Calculated properties

SevenNet-l3i5 (machine-learned potential) predicts that HfTa3NbC5 (I4mm) (-1.5% biaxial strain in the (100) plane) has a volume of 11.3 Å³ per atom.

SevenNet-l3i5 (machine-learned potential) gives Mg2PtPd (Fm-3m) (-0.5% uniaxial strain along [111]) a volume of 16.0 Å³ per atom.

MACE-MPA-0+D3(BJ) (machine-learned potential) predicts that ZrCl4 (P2/c) has a volume of 28.4 Å³ per atom. In experiments on it, the volume is 27.82 Å³/atom (diffraction).

MACE-MPA-0 (machine-learned potential) gives Ti2IrPdSi4 (Pm) (-3% biaxial strain in the (001) plane) a volume of 14.0 Å³ per atom.